Task: estimate the DD-RSH-CAM result for ScTlS2O8 (P-3m1).
Answer: theoretical band gap 8.58 eV

Q: What does LDA give for SnZrHfTe6 (P3m1, No. 156) (under biaxial strain of +1.6% in the (11-20) plane)?
A: The density of states within about 0.2 eV of the Fermi level is 0.293 states/eV per atom.

Task: estimate the PET-OMat-S (machine-learned potential) result for ZnPd3Mg4 (R-3m, No. 166).
Answer: shear modulus (Hill average) 26.29 GPa, Young's modulus (Hill average) 71.18 GPa, elastic constant C11 137.8 GPa, elastic constant C12 61.64 GPa, elastic constant C13 44.70 GPa and elastic constant C33 152.5 GPa

Q: What does TASK give for C14H8N2 (P2_1, No. 4) (at 3 gigapascals) (remark: doubtful: this method may have relaxed the cell to another structure than the given one)?
A: The mean electron mass is 2.23 m_e.

Q: What does OFR2 give for AlCuIrNb (P4_2/mmc, No. 131)?
A: The energy of formation is -0.35 eV/atom.

Q: What does HSE06 give for 15R-ZnS (R3m)?
A: The volume is 20.0 Å³/atom.
In the lab, it shows a volume of 19.85 Å³/atom (15-layer polytype, diffraction).

Q: What does r²SCAN give for Ti4C5 (I4/m, No. 87)?
A: The energy of formation is -0.18 eV/atom.

Task: estimate the AM05 result for Zr2N2Te (Immm, No. 71) (+3% biaxial strain parallel to (001), zero out-of-plane strain).
Answer: median energy of the optical transitions 3.432 eV

Task: estimate the PBEsol+DMFT result for 1T-NbSe2 ([0001], [11-20] shear strain component = +4.5%).
Answer: largest lasting moment of a d shell in the paramagnet 0.171 μB, largest instantaneous moment of a d shell 1.707 μB and mass enhancement of the quasiparticles 1.120

Q: What does PBEsol give for Ti2WCr3C6 (C2/m, No. 12) ([010] axis strained uniaxially by -1.5%)?
A: The density of states within about 0.4 eV of the Fermi level is 0.636 states/eV per atom, the spin polarisation near the Fermi level is 26.55 %, the largest spin moment on one atom is 0.943 μB, the energy relative to the unstrained cell is 3.056 meV/atom and the uniaxial stress, positive in tension is -7.091 GPa.

Task: estimate the PET-OMat-S (machine-learned potential) result for C14 Cr2Ti (P6_3/mmc, No. 194).
Answer: energy of formation -0.09 eV/atom

Task: estimate the PBEsol result for TiSc3O (Pm-3m, No. 221) (remark: not the ground state).
Answer: bulk modulus 95 GPa

Q: What does mTASK give for a sheet of In2Si2P3Br3 (on the lattice of Al2Si2P3Br3) (remark: doubtful)?
A: The electron affinity is 3.33 eV.

Q: What does PBEsol give for NiNbGe (Pnma, No. 62) (under biaxial strain of -2% in the (001) plane)?
A: The volume is 13.6 Å³/atom.

Q: What does r²SCAN give for La6Co2Pt (P-31m)?
A: The density of states within about 0.2 eV of the Fermi level is 0.887 states/eV per atom, the shear modulus (Hill average) is 6.94 GPa, the Young's modulus (Hill average) is 18.91 GPa, the elastic constant C11 is 47.57 GPa, the elastic constant C12 is 22.62 GPa and the elastic constant C13 is 11.41 GPa.

Task: estimate the PBEsol result for NbGaO4 (P1, No. 1) (65% unlike-species pairs, P1 ordering) (remark: doubtful: it relaxed to a cell whose proportions differ from the given one's by over 8%).
Answer: mean electron mass 2.90 m_e

Task: estimate the HSE06 result for TlGaFe6 (P4/mmm, No. 123) (under biaxial strain of -0.75% in the (001) plane).
Answer: density of states within about 0.2 eV of the Fermi level 0.351 states/eV per atom, spin polarisation near the Fermi level -28.01 % and largest spin moment on one atom 2.981 μB

Task: estimate the MACE-MPA-0 (machine-learned potential) result for SnMgS3 (C2/c, No. 15).
Answer: lowest optical phonon at the zone centre (negative if imaginary) 51.82 cm⁻¹

Q: What does MACE-MPA-0 (machine-learned potential) give for CsNaZn3O4 (Cm)?
A: The energy of formation is -1.48 eV/atom.

Q: What does r²SCAN give for In2Ca3O6 (I4/mmm, No. 139)?
A: The energy of formation is -2.38 eV/atom.

Q: What does PET-OMat-S (machine-learned potential) give for Ta5C3P2 (R-3m, No. 166) ([0001] axis strained uniaxially by -3%)?
A: The energy relative to the unstrained cell is 9.136 meV/atom and the uniaxial stress, positive in tension is -7.952 GPa.

Q: What does HSE06 give for Ag3ScAs2O8 (C2/m, No. 12) (under biaxial strain of +1.6% in the (100) plane)?
A: The longest distance from Sc to its first shell of neighbours is 2.147 Å and the strain normal to the (100) plane is -1.397 %.

Task: estimate the r²SCAN result for PbGe3Si14C2 (Pm, No. 6) (under biaxial strain of -1% in the (100) plane).
Answer: longest distance from Ge to its first shell of neighbours 2.417 Å and strain normal to the (100) plane 0.735 %

Q: What does r²SCAN-L give for RhPt3 (Pm-3m) (-1.2% biaxial strain in the (001) plane)?
A: The density of states within about 0.2 eV of the Fermi level is 1.847 states/eV per atom, the mean Fermi velocity is 3.288 10⁵ m/s, the energy relative to the unstrained cell is 3.992 meV/atom and the mean in-plane stress, positive in tension is -3.633 GPa.

Q: What does PBEsol give for orthorhombic MgSiN2 (Pna21) (at 4 GPa)?
A: The volume is 10.4 Å³/atom.

Task: estimate the HSEsol result for Au4Mg3 (Immm).
Answer: theoretical band gap 0.00 eV

Task: estimate the WC result for GeSiC (Ima2, No. 46) (at 3 gigapascals).
Answer: density of states within about 0.2 eV of the Fermi level 0.372 states/eV per atom

Q: What does r²SCAN+D3(BJ) give for MgZn8 (I4/mmm)?
A: The density of states within about 0.2 eV of the Fermi level is 0.277 states/eV per atom.

Q: What does v2-sregTM give for NbWS4 (P2/m)?
A: The density of states within about 0.2 eV of the Fermi level is 0.532 states/eV per atom.

Task: estimate the PBEsol result for Ga2Co2Ir2TiHf (P-4m2, No. 115).
Answer: theoretical band gap 0.00 eV

Q: What does r²SCAN give for Cr2Se2ClI (Pmm2, No. 25) (under biaxial strain of +1% in the (001) plane)?
A: The net moment is 1.00 μB/atom.

Q: What does AM05 give for Pb4MgSSe4 (I4/m, No. 87) (at 6 gigapascals)?
A: The hole mass (harmonic mean over directions) is 0.166 m_e.